| crystal | space group | functional | remark | V/N [Å³ per atom] | observed |
|---|---|---|---|---|---|
| AgO₃PSZn | P1 | r²SCAN | - | 16.0 | - |
| CsRbCd2Sb2 | P4mm | mBEEF | - | 36.5 | - |
| NiO₄Te | Imma | HSE | not the ground state | 13.1 | - |
| Ti₂Ga₅ intermetallic | P4/mbm | r²SCAN | - | 16.4 | - |
| MgPb₄S₃Se₂ | I4mm | GGA-PBEsol | - | 25.4 | - |
| Hf₂IrCo₂ intermetallic | P4/mbm | r²SCAN | - | 15.0 | - |
| NbIr intermetallic | P4/mmm | r²SCAN | - | 15.9 | volume 15.66 Å³/atom (diffraction) |
| Pt₃Al₄ intermetallic | C2/m | PET-OMat-S (machine-learned potential) | doubtful | 15.7 | - |
| BiO₆SbSr₂ | R3 | r²SCAN | - | 15.6 | - |
| Nb3B2 | P4/mbm | mBEEF | - | 12.5 | - |
| PrCo2B2 | I4/mmm | PET-OMat-S (machine-learned potential) | - | 13.0 | - |
| indium aluminum gallium selenide (In₂AlGa₃Se₆) | Cm | PET-OMAD-S+D3(BJ) (machine-learned potential) | - | 24.2 | - |
| BaSrMg₁₂Zn₈ intermetallic | P-6m2 | HSE | - | 22.1 | - |
| Al₄AsGaSb₄ | Imm2 | r²SCAN+rVV10 | - | 27.7 | - |
| BaRhCoSn₂ intermetallic | P4/nmm | r²SCAN+rVV10 | - | 22.0 | - |
| ordered Ba₀.₂Sr₀.₈O | C2/m | MACE-MPA-0 (machine-learned potential) | - | 18.4 | - |
| BaFeP | P4/nmm | r²SCAN | - | 24.8 | - |
| cesium technetium oxide (Cs₃TcO₄) | I-42m | MACE-MPA-0 (machine-learned potential) | - | 25.7 | - |
| Al₂Ga₂InN₆Y | C2 | GGA-PBEsol | - | 12.6 | - |
| Ba₂MgO₆Se | Fm-3m | HSE | - | 12.5 | - |
| InGa | Cmmm | HSE | - | 22.6 | - |
| AlLiP₂S₆ | C2/c | rev-vdW-DF2 | - | 20.3 | - |
| LaRuGe3 | I4mm | GGA-PBEsol | - | 19.5 | - |
| RhCo₂NiAl₄ intermetallic | R-3m | GGA-PBEsol | - | 11.9 | - |
| Ba₄MgIn intermetallic | P4/mmm | PET-MAD-S 1.6 (machine-learned potential) | - | 48.4 | - |
| BrCl₃Cs₂Ge | Fmm2 | PET-OMAD-S (machine-learned potential) | - | 33.8 | - |
| calcium magnesium boride (Ca₃MgB₁₆) | Pm | MACE-MPA-0 (machine-learned potential) | - | 9.6 | - |
| cesium potassium lithium antimonide (Cs₃KLi₂Sb₂) | Pm | r²SCAN | - | 41.9 | - |
| cesium rubidium palladium selenide (CsRbPdSe₂) | C2/m | GGA-PBEsol | - | 30.0 | - |
| HfMo₃ intermetallic | Immm | r²SCAN+SOC | - | 16.7 | - |
| AsCd₄ISe₂ | I-4 | HSE | - | 31.3 | - |
| CoNi₂Au₃Sn₆ intermetallic | C2/m | r²SCAN | - | 19.4 | - |